Simulation summary

B2 PdBe was studied in MACE-MPA-0 (machine-learned potential), where its volume per atom equals 11.3 Å³ per atom. When it is measured, the volume is 11.13 Å³/atom (diffraction).

Sn2FePd3 in Pnma, No. 62 was studied in PBE, where its largest single-site spin moment (m_max) equals 2.780 μ_B.

Ge2Si3 in R3m, No. 160 (-1.2% equibiaxial strain in (0001)) was studied in Tersoff (force field), where its volume per atom equals 20.6 Å³ per atom.

SnZrPb2O6 in P4mm, No. 99 (-2.4% [001] uniaxial strain) was studied in PBEsol, where its directional harmonic mean hole mass ⟨1/mh*⟩⁻¹ equals 0.661 m0, its total energy per atom referenced to zero strain equals 5.365 meV per atom and its uniaxial stress (tension positive) equals -5.088 GPa.

AuSe2NbO7 in Cmcm, No. 63 was studied in SCAN (remark: doubtful: it includes the strain energy of another functional's geometry), where its formation enthalpy equals -1.32 eV atom⁻¹.

Within PBE, Mg2Sb in Fm-3m, No. 225 (remark: without LO-TO splitting) is found to have a top zone-centre optical mode of 173 cm-1.

rock-salt InP was studied in optB88-vdW, where its K0 equals 71 GPa. Experiment gives it a bulk modulus of 130 GPa (NaCl, high-pressure phase, extrapolated to zero pressure, ADXD).

FeNiCsF6 in Imma, No. 74 was studied in PBE+U, where its largest single-site spin moment (m_max) equals 4.420 μ_B.

Within PBE, MgZnSiSe4 in C2/m is found to have a formation enthalpy of -0.51 eV atom⁻¹.

Within PBE, FePd in R-3m (remark: without LO-TO splitting) is found to have a top zone-centre optical mode of 230 cm-1.

LiNa2Se3 in Cmcm, No. 63 (in the Na2LiS3 lattice) was studied in PBEsol, where its N(E) within ~0.4 eV of EF equals 0.278 states/eV per atom.

La2Ni5Cu5 in Amm2 (-1.5% biaxial strain in the (001) plane) was studied in PET-OMat-S (machine-learned potential), where its volume per atom equals 14.6 Å³ per atom.

NbTaP2 in Imm2, No. 44 (shear strain of +3% between the [010] and [100] directions) was studied in PBE, where its total energy per atom referenced to zero strain equals 8.513 meV per atom and its τ_shear equals 5.694 GPa.

Within r2SCAN, ThV2H2 in P6/mmm (on the lattice of ThCu2H2) is found to have an average nearest-neighbor distance of 2.067 Å and a mean V-site bond distance (CN = 2) of 1.972 Å.

AgAsNF in R3m, No. 160 was studied in SevenNet-0+D3(BJ) (machine-learned potential) (remark: without LO-TO splitting), where its top zone-centre optical mode equals 477 cm-1.

NiCuTe2 in R-3m, No. 166 was studied in vdW-DF, where its volume per atom equals 22.0 Å³ per atom.